Task: estimate the PBEsol result for Fe₂Pt (P3̄m1, No. 164) (at 10 GPa).
Answer: density of states within about 0.2 eV of the Fermi level 1.188 states/eV per atom, spin polarisation near the Fermi level -74.28 % and largest spin moment on one atom 2.794 μB

Q: What does HSE12 give for HfTiNbPb (P4mm, No. 99)?
A: The volume is 20.0 Å³ per atom.

Q: What does LDA give for ScFeC₂ (Amm2, No. 38) (+0.8% biaxial strain in the (001) plane)?
A: The orbital moment of the most magnetic element is 0.021 μB, the energy relative to the unstrained cell is 1.160 meV/atom and the mean in-plane stress, positive in tension is 2.425 GPa.

Q: What does r²SCAN give for YbMn₂Pb₂ (I4/mmm, No. 139) (remark: not the ground state; doubtful: it relaxed to a cell whose proportions differ from the given one's by over 8%)?
A: The volume is 25.3 Å³ per atom.

Q: What does PET-OMat-S (machine-learned potential) give for NiAuSn₈ (C222, No. 21) (-3% biaxial strain in the (001) plane, other dimensions held)?
A: The energy relative to the unstrained cell is 17.99 meV/atom and the mean in-plane stress, positive in tension is -4.208 GPa.

Task: estimate the evGW@r2SCAN result for S (sulfur) (P3₂21, No. 154) (+3% biaxial strain in the (11-20) plane).
Answer: calculated smallest direct gap 4.475 eV

Q: What does SevenNet-l3i5 (machine-learned potential) give for BaPbRuGe₂ (I4mm, No. 107)?
A: The elastic constant C44 is 15.94 GPa, the Poisson's ratio (Hill average) is 0.383, the longitudinal speed of sound in a polycrystal is 3.389 km/s, the transverse speed of sound in a polycrystal is 1.477 km/s and the elastic Debye temperature is 170.5 K.

Q: What does PBEsol give for Zr₈C₄O (P4̄m2, No. 115)?
A: The energy of formation is -1.03 eV per atom.

Q: What does r2SCAN-L give for hcp titanium?
A: The density of states within about 0.2 eV of the Fermi level is 1.050 states/eV per atom and the mean Fermi velocity is 2.703 10⁵ m/s.

Q: What does LC-ωPBE give for Ta₂O₅ (tantalum pentoxide) (Pnma, No. 62)?
A: The calculated band gap is 9.65 eV.
In the lab, Ta2O5 (Amm2) shows a band gap of 4.0 eV (powder, diffuse reflectance).

Q: What does HSE06 give for LuAg₅ (C2/m, No. 12)?
A: The calculated band gap is 0.00 eV.

Task: estimate the EAM (force field) result for CoCu₃Ni₄ (P4/mmm, No. 123).
Answer: lowest optical phonon at the zone centre (negative if imaginary) 77.95 cm⁻¹

Task: estimate the LDA result for Sc₃CoPt₂ (P4/mmm, No. 123) (at 4 GPa) (remark: doubtful).
Answer: net moment 0.00 μB per atom

Q: What does rVV10 give for C₆H₁₆Al₂Cl₄N₂ (P1̄, No. 2) (+1% uniaxial strain along [010])?
A: The volume is 11.1 Å³ per atom.

Q: What does r²SCAN give for MoNbAs₃ (C2/m, No. 12) (-2.4% biaxial strain in the (100) plane)?
A: The volume is 17.8 Å³ per atom.

Task: estimate the mTASK result for AsFI₂ (Cm, No. 8) (remark: doubtful).
Answer: hole mass (harmonic mean over directions) 0.504 m_e